{"compound": "MgZn4O5", "space_group": "I-4", "method": "MACE-MPA-0 (machine-learned potential)", "elastic modulus C44 [GPa]": 66.10}
{"compound": "Ba₃Co₂Ge₄O₁₄", "space_group": "C2", "method": "PBE+U", "cell volume per atom [Å3/atom]": 14.7}
{"compound": "β-InSe", "system": "+0.8% equibiaxial strain in (0001)", "method": "r²SCAN+D4", "energy difference ΔE with respect to the unstrained lattice [meV atom⁻¹]": 0.989, "average in-plane stress (tensile positive) [GPa]": 0.652}
{"compound": "ordered CdSe₀.₈Te₀.₂", "space_group": "I-4m2", "method": "r²SCAN", "cell volume per atom [Å3/atom]": 30.1}
{"compound": "Na2Be3S4", "space_group": "P-6m2", "method": "GGA-PBEsol", "remark": "without LO-TO splitting", "maximum zone-center phonon frequency (no LO-TO splitting) [cm⁻¹]": 729}
{"compound": "GeSb₂S₄", "space_group": "I-4m2", "method": "SevenNet-l3i5 (machine-learned potential)", "E_form [eV atom⁻¹]": -0.15}
{"compound": "Ba2ZrPbO6", "space_group": "P4/mmm", "method": "SevenNet-l3i5 (machine-learned potential)", "elastic modulus C44 [GPa]": 65.53}
{"compound": "Hf₄Co₇Ge₆", "space_group": "Im-3m", "system": "at 5 GPa", "method": "PET-OMAD-S (machine-learned potential)", "cell volume per atom [Å3/atom]": 13.3}
{"compound": "BiNbI₈", "space_group": "C2/m", "method": "PBE+D3(BJ)", "lowest q = 0 optical phonon frequency ν_opt (minus sign if imaginary) [cm⁻¹]": 28.26}
{"compound": "ordered HfW₀.₅Mo₁.₅N₃", "space_group": "P3m1", "system": "at 6 GPa", "method": "r²SCAN", "lattice parameter a [angstrom]": 2.893, "lattice constant c [angstrom]": 17.21, "calculated density [g/cc]": 12.15, "mean nearest-neighbour (NN) spacing [angstrom]": 2.189, "minimum distance from N to its nearest neighbors [angstrom]": 2.165, "largest N–ligand distance in the first coordination shell [angstrom]": 2.253}
{"compound": "GeZrO₄", "space_group": "Cmmm", "system": "-1% [010] uniaxial strain", "method": "GGA-PBEsol", "largest Ge–ligand distance in the first coordination shell [angstrom]": 1.956, "mean lateral strain ε_lat [%]": 0.075}
{"compound": "ZrTiSnSe₆", "system": "2D form, ε_biax = -1.2% in plane", "method": "GGA-PBEsol", "remark": "doubtful: the gap is so narrow that the bands may be crossed or inverted", "computed band gap [eV]": 0.12}
{"compound": "ordered HfGe₀.₅Si₀.₅O₄", "space_group": "C2/m", "method": "GGA-PBEsol", "remark": "doubtful: it includes the strain energy of another functional's geometry", "E_form [eV atom⁻¹]": -2.82}
{"compound": "AuCuAl₄", "space_group": "Cccm", "system": "-2.4% [100] uniaxial strain", "method": "GGA-PBEsol", "cell volume per atom [Å3/atom]": 15.6}
{"compound": "SnPbHf2O6", "space_group": "Amm2", "system": "+1% biaxial strain in the (010) plane", "method": "r²SCAN", "lattice parameter a [angstrom]": 8.249, "b [angstrom]": 5.787, "lattice constant c [angstrom]": 6.003, "calculated density [g/cc]": 9.027, "mean nearest-neighbour (NN) spacing [angstrom]": 2.076, "minimum distance from Sn to its nearest neighbors [angstrom]": 2.158}
{"compound": "NiBr2", "system": "sheet, on the lattice of NiCl2", "method": "GGA-PBE", "mean nearest-neighbour (NN) spacing [angstrom]": 2.504, "thickness t measured between outermost atomic centres [angstrom]": 2.974, "⟨d⟩ from the Br site to its 3 NNs [angstrom]": 2.504}
{"compound": "CdZn₂S₃", "space_group": "P3m1", "system": "-2.4% [1-100] uniaxial strain", "method": "r²SCAN", "electron effective mass [mₑ]": 0.19}
{"compound": "NbAl₅", "space_group": "P6₃22", "system": "+0.8% [0001] uniaxial strain", "method": "AM05", "energy difference ΔE with respect to the unstrained lattice [meV atom⁻¹]": 0.389, "uniaxial tensile stress (negative in compression) [GPa]": 1.171}
{"compound": "LiCuAg6O4", "space_group": "C2", "system": "+2% biaxial strain in the (010) plane", "method": "MACE-MPA-0+D3(BJ) (machine-learned potential)", "energy difference ΔE with respect to the unstrained lattice [meV atom⁻¹]": 3.180, "average in-plane stress (tensile positive) [GPa]": 1.796}
{"compound": "LuBi₂O₄Cl", "space_group": "P4/mmm", "system": "under biaxial strain of -1.5% in the (001) plane, other dimensions fixed", "method": "GGA-PBE", "mean nearest-neighbour (NN) spacing [angstrom]": 2.380, "minimum distance from Lu to its nearest neighbors [angstrom]": 2.325, "largest Lu–ligand distance in the first coordination shell [angstrom]": 2.325}
{"compound": "ZrSnTe4", "space_group": "Cmmm", "method": "r²SCAN", "cell volume per atom [Å3/atom]": 34.6}
{"compound": "CsCl-type CuPd", "system": "under biaxial strain of +2% in the (001) plane, other dimensions fixed", "method": "SevenNet-0 (machine-learned potential)", "energy difference ΔE with respect to the unstrained lattice [meV atom⁻¹]": 9.666, "average in-plane stress (tensile positive) [GPa]": 5.379}
{"compound": "ordered Hf₀.₂₅Zr₀.₅Ti₀.₂₅O₂", "space_group": "I-42m", "system": "-3% equibiaxial strain in (110)", "method": "GGA-PBEsol", "cell volume per atom [Å3/atom]": 10.6}
{"compound": "Ni4B3", "space_group": "Pnma", "system": "-1.6% biaxial strain in the (010) plane", "method": "GGA-PBEsol", "cell volume per atom [Å3/atom]": 8.1, "lab value": "unstrained Ni4B3 (Pnma): volume = 8.36 Å³/atom (diffraction)"}